First-principles data

## orthorhombic In₃Se₂ (Fdd2)
HSE06 results
calculated band-gap energy: 0.00 eV

## trigonal CrMgRbBr₆ (P312), (11-20) surface, 6.6-Å-thick slab
HISS results
calculated band-gap energy: 2.86 eV

## cubic strontium polonide (Fm-3m), (001) surface, 16.9-Å-thick slab
HISS+SOC results
calculated band-gap energy: 1.81 eV

## tetragonal Ru₂VNb (P4/mmm), (110) surface, 4.1-Å-thick slab
HISS results
calculated band-gap energy: 0.00 eV

## cubic CrW (Pm-3m), (110) surface, 8.5-Å-thick slab
HSE12 results
calculated band-gap energy: 0.00 eV

## triclinic BiIrSrBaO₆ (P1)
HSEsol results
remark: doubtful
calculated band-gap energy: 0.87 eV

## tetragonal Pd₂HfSi₂ (I4/mmm), (100) surface, 5.8-Å-thick slab
vdW-DF3-opt1 results
calculated band-gap energy: 0.00 eV

## titanium dioxide-II
HSE06 results
calculated band-gap energy: 4.22 eV
measured: TiO2 (Pbcn): band gap 3.18 eV (powder, nanostructure, valence-loss EELS and UV-VIS diffuse reflectance)